Computed values

KCuZrSe3 in Cmcm by TASK -> excess of the minimum direct energy gap over Eg (DFT, TASK functional) 0.00 eV
cubic perovskite CaSnO₃ in Pm3̄m, no. 221 by r2SCAN meta-GGA -> D_calc 5.30 g/cm3, decomposition energy (negative if stable) 173 meV atom⁻¹, E_coh per atom 5.10 eV atom⁻¹ [measured: CaSnO3 (perovskite type, Pnma): density 5.572 g/cm³ (X-ray cell volume)]
alpha-LiFeO2-type LiInO₂ by an optimally tuned hybrid (PBE-based) -> tuned short-range exact-exchange admixture 25.3 %, spread of the Wannier function used for tuning 1.03 Å²
HfMnCo₄ in F4̄3m, no. 216 by r2SCAN meta-GGA -> highest magnetic moment on any atom 3.76 Bohr magnetons, net magnetization 1.44 T, absolute spin polarisation at the Fermi level 62 %, energy by which FM order is favored over the best competing order 97 meV per magnetic atom
CaPtSb in Pnma, no. 62 by r2SCAN meta-GGA -> D_calc 8.84 g/cm3, decomposition energy (negative if stable) -78 meV atom⁻¹, E_coh per atom 4.51 eV atom⁻¹, electronic density of states at the Fermi level N(EF) 0.42 per eV per atom
V2SiO5 in I41/amd by HSE06 hybrid DFT -> theoretical band gap Eg 2.99 eV
Hg₂ZnSe₃ in Imm2, no. 44 by r2SCAN+rVV10 -> G 17 GPa, E 46 GPa
NdPa₂O₆ in P3̄m1, no. 164, (011̄3) surface by r2SCAN+rVV10 -> work function 2.58 eV
MgZn₂Se₃ in Imm2, no. 44 by r2SCAN meta-GGA -> volume 23.9 Å³ per atom
MgSnAsP in I2₁2₁2₁, no. 24, temperature: 300, mass of: As, mass: 31.0 by Boltzmann equation in r2SCAN, with As's mass set to 31 -> directionally averaged κL at 300 K from the r2SCAN phonon BTE with one element's mass altered 16.42 W m-1 K-1, largest principal value of the r2SCAN BTE lattice thermal conductivity tensor at 300 K with the mass of one element artificially altered 17.76 W m-1 K-1, κ_lat along the lowest-conductivity axis (T = 300 K, BTE, r²SCAN, mass of one atomic species changed) 15.34 W m-1 K-1, ratio of κph along the most conductive direction to that along the least conductive at 300 K with one element assigned a different mass (Boltzmann transport, r²SCAN meta-GGA) 1.16, direction-averaged κL at 300 K without isotope scattering (r2SCAN phonon BTE, modified atomic mass for one element) 17.28 W m-1 K-1, average frequency-normalised phonon broadening at 300 K from Boltzmann transport in r2SCAN with a modified mass for one element 0.82 %
TlSrCl₃ in Cmcm, no. 63 by r2SCAN+rVV10 -> D_calc 4.37 g/cm3, decomposition energy (negative if stable) 43 meV atom⁻¹, E_coh per atom 3.83 eV atom⁻¹
Bi₆SeO₁₂ in R3̄, no. 148 by r2SCAN+rVV10 -> theoretical band gap Eg 2.19 eV
Sr4ZrO6 in R-3c by HSE06 hybrid DFT -> a-axis lattice thermal conductivity at 300 K (BTE, HSE06) 2.04 W m-1 K-1, lattice thermal conductivity κb at 300 K from HSE06 BTE calculations 2.04 W m-1 K-1, lattice part of the thermal conductivity parallel to c at 300 K (Boltzmann transport theory, HSE06 hybrid DFT) 3.61 W m-1 K-1, thermal-conductivity-weighted median phonon mean free path at 300 K from HSE06 BTE calculations 9.7 nm, HSE06-BTE average κ_lat at 300 K with no isotope scattering 2.57 W m-1 K-1, four-phonon scattering rate normalized to the total rate for heat-carrying phonons at 300 K (BTE at the HSE06 level) 11.2 %
Mn₃Cr₂Si₃O₁₂ garnet by r2SCAN+U -> highest magnetic moment on any atom 4.39 Bohr magnetons, net magnetization 1.20 T, energy by which FM order is favored over the best competing order 1 meV per magnetic atom
LaTh₄N₅ in I4/m, no. 87 by optB86b-vdW -> D_calc 10.90 g/cm3, decomposition energy (negative if stable) 9 meV atom⁻¹, electronic density of states at the Fermi level N(EF) 0.43 per eV per atom
Ca2V3O8 in C2/m by Boltzmann equation in r2SCAN+U (remark: without scattering by spins) -> κL,max/κL,min at 300 K from the r²SCAN+U phonon BTE 1.16, κ_lat along the lowest-conductivity axis (T = 300 K, BTE, r²SCAN+U) 5.49 W m-1 K-1, isotropically averaged lattice contribution to the thermal conductivity at 300 K (DFT+U, r2SCAN functional) 5.79 W m-1 K-1
ordered Mg₀.₅Zn₀.₅S in Pna2₁, no. 33 by HSEsol (remark: without LO-TO splitting) -> ω_max(Γ) 367 cm^-1
FeCo₄Ni₄ in I4/mmm, no. 139, (301) surface by r2SCAN meta-GGA -> surface energy σ 2.25 J/m2
Ba2Al2O5 in Pbca by HSE06 hybrid DFT -> ΔHf -3.00 eV atom⁻¹
epsilon-Ti₂N in P4₂/mnm, no. 136, non-spin-polarized by r2SCAN meta-GGA -> volume 12.3 Å³ per atom [measured: Ti2N (P42/mnm): volume 12.37 Å³/atom (diffraction)]
zircon-type YVO₄, temperature: 300 by Boltzmann equation in the hybrid HSE06 -> orientationally averaged κph at T = 300 K from the BTE with HSE06 force constants 8.93 W m-1 K-1, lowest principal lattice thermal conductivity (LTC) at 300 K from an HSE06 phonon BTE calculation 7.70 W m-1 K-1, ratio of maximum to minimum directional lattice thermal conductivity at 300 K from the Boltzmann transport equation with HSE06 1.48, HSE06-BTE average phonon linewidth normalized by frequency at 300 K 1.87 %, coherence fraction κC/κL at 300 K (HSE06, BTE) 5.45 % [measured: thermal conductivity 9.5 W/(m K) (single crystal, along c, undoped, approximate literature average)]
TaTeS in P2₁/m, no. 11 by r2SCAN+rVV10 -> net magnetization 0.00 μ_B/atom
Sc₂(CN₂)₃ in R3̄c, no. 167 by r2SCAN meta-GGA -> D_calc 2.35 g/cm3, decomposition energy (negative if stable) -66 meV atom⁻¹, E_coh per atom 6.29 eV atom⁻¹
Ti₃SiN₂ in P6₃/mmc, no. 194 by r2SCAN meta-GGA -> ratio of the second-largest to the largest principal plasma energy 1, solar absorption efficiency of a flat surface 35 %, visible light transmittance of a film 200 nm thick 0.00 %, plasmonic figure of merit −ε′/ε″ at 555 nm 0.48, optical reflectivity at a wavelength of 555 nm 62 %, polarization-dependent reflectance difference (555 nm) 3 points